Simulation summary

Crystal  Symmetry  Case  experiment  Theory  Result
tetragonal SrSnC  P4/nmm  -  -  HSE  average volume per atom 23.3 Å3/atom
KNaTl2Br4  P2/m  -  -  HSE  calculated direct band gap 3.896 eV
SnTe  P63mc  -  SnTe (Fm-3m): volume 31.45 Å³/atom (diffraction)  rVV10  average volume per atom 35.5 Å3/atom
rhombohedral strontium carbonate (SrCO3)  R3m  -1.5% uniaxial strain along [0001]  unstrained SrCO3 (Pnma): volume 12.84 Å³/atom (diffraction)  GGA-PBEsol  average volume per atom 12.5 Å3/atom
orthorhombic Li5NBr2  Immm  +2.25% shear strain between [010] and [100]  -  HSE  ⟨dNN⟩ 2.090 Å; smallest first-neighbour distance of bromine 2.633 Å; distance from Br to its farthest first-shell neighbor 2.754 Å
4H-zinc sulphide  -  +2.4% biaxial strain in the (0001) plane  unstrained ZnS (4-layer polytype, P63mc): volume 19.81 Å³/atom (diffraction)  GGA-PBEsol  average volume per atom 19.9 Å3/atom
orthorhombic Mg2Cd3ZnSe6  C222  -  -  GGA-PBEsol  lowest optical-branch frequency at the BZ center (negative for an imaginary mode) 44.94 1/cm
Zr3TiV2C6  P3m1  -  -  GGA-PBEsol  lowest optical-branch frequency at the BZ center (negative for an imaginary mode) 106.8 1/cm